DFT results

When CsKU2Si4O14 in No. 38 is calculated with r2SCAN meta-GGA, the net magnetic moment μ is 0.00 μB/atom.

When CuHgPS4 in I-4 is calculated with r2SCAN meta-GGA, the clamped-ion permittivity ε∞ computed with the r2SCAN functional is 7.93.

We ran r2SCAN+U on NaCrTc2O6 in No. 8 and found that its density is 4.64 g cm⁻³ and its E_hull (compound itself excluded from the hull) is 69 meV/atom.

We ran r2SCAN meta-GGA on K3NiSiO5 in No. 36 and found that its ΔEf is -1.99 eV/atom.

We ran rev-vdW-DF2 on CuGaBr4 in No. 112 and found that its average volume per atom is 28.6 Å^3/atom.

We ran HSE06 hybrid DFT on double perovskite NaLaMgWO6 in No. 12 and found that its average volume per atom is 12.0 Å^3/atom. In experiments on it, the volume is 12.05 Å³/atom (diffraction).

When Zr5Te4 in No. 87 is calculated with DFT (PBE), the net magnetic moment μ is 0.00 μB/atom.

When PoTe in R3 is calculated with r2SCAN+rVV10, the ΔEf is 0.02 eV/atom.

We ran r2SCAN+D4 on bismuth(III) oxide (Bi2O3) in No. 5 and found that its net magnetic moment μ is 0.00 μB/atom.

We ran r2SCAN meta-GGA on DyMgRhPb in F-43m and found that its density is 10.35 g cm⁻³ and its E_hull (compound itself excluded from the hull) is 204 meV/atom.

When (Cl2O)2(Br2) in No. 12 is calculated with r2SCAN+D4, the average volume per atom is 26.0 Å^3/atom.

We ran r2SCAN+U on MgMn19O20 in I-4 and found that its average volume per atom is 13.2 Å^3/atom.

We ran r2SCAN+rVV10 on IrOF4 in No. 87 and found that its calculated minimum direct energy gap is 0.82 eV.

When matteuccite (NaHSO4·H2O) is calculated with r2SCAN+rVV10, the density is 2.22 g cm⁻³, the E_hull (compound itself excluded from the hull) is -1 meV/atom and the E_coh is 4.03 eV/atom. As measured, it has a density of 2.103 g/cm³ (monoclinic, 286.65 K).

When Ag3IBr2 in No. 47 is calculated with r2SCAN+rVV10, the net magnetic moment μ is 0.00 μB/atom.

When Cu2GaS2Br in I-4m2 is calculated with r2SCAN+rVV10, the density is 4.83 g cm⁻³, the E_hull (compound itself excluded from the hull) is 18 meV/atom and the E_coh is 3.74 eV/atom.

We ran r2SCAN+U on Co2Cr3O12 in No. 177 (no spin) and found that its average volume per atom is 13.8 Å^3/atom.

We ran DFT (PBE) on Ti2SiTe2 in No. 166 and found that its ΔEf is -0.60 eV/atom.

When Cr3TiO6 in No. 1 (gap: HSE06, wavelength: 589, thickness: 500) is calculated with r2SCAN+U with independent particles and HSE06's gap, at long wavelengths, the n(0) (IPA) is 2.37 and the zero-frequency birefringence at the independent-particle level is 0.114.

We ran PBE force theorem, Monte Carlo on MnCoP in Pnma (transition: Curie) and found that its TC from force-theorem Jij is 845 K. When MnCoP (Pnma) is measured, the Curie temperature is 583 K.

We ran r2SCAN+rVV10 on K4SeS2 in No. 166 and found that its net magnetic moment μ is 0.00 μB/atom.

We ran r2SCAN meta-GGA on MnCrS2 in C2/m and found that its net magnetic moment μ is 0.25 μB/atom.

When Ca3Pb in No. 221 is calculated with DFT (PBE), the average volume per atom is 32.7 Å^3/atom.

When YMnFeO4 in No. 11 is calculated with r2SCAN meta-GGA, the density is 4.93 g cm⁻³ and the E_coh is 5.89 eV/atom.

When NaNi(SO4)F in C2/c is calculated with r2SCAN+U, the density is 3.60 g cm⁻³ and the E_hull (compound itself excluded from the hull) is -15 meV/atom.

We ran r2SCAN meta-GGA on YAcO2Cl2 in No. 74 and found that its net magnetic moment μ is 0.00 μB/atom.

When Cu3PaS4 in No. 215 is calculated with r2SCAN meta-GGA, the net magnetic moment μ is 0.00 μB/atom.

When Li(NH3)I in Cmc21 is calculated with optB86b-vdW, the density is 2.61 g cm⁻³ and the E_hull (compound itself excluded from the hull) is -55 meV/atom.

We ran r2SCAN+U on CuCoF6 in No. 2 and found that its net magnetic moment μ is 0.25 μB/atom.

We ran DD-r2SCANH with spin-orbit coupling on CsAg3Se2 in No. 12 and found that its calculated VBM–CBM gap is 1.20 eV.

When Li2Mg5Ni3O10 in P-1 (compare: mixture) is calculated with DFT-LDA, the LDA equilibrium volume is 8.53 Å^3/atom, the E_f (LDA) is -2.204 eV/atom and the maximum local magnetic moment (LDA) is 0.83 μB.

When LiTl4GaO4 in No. 82 is calculated with HSE06 hybrid DFT, the calculated minimum direct energy gap is 2.30 eV.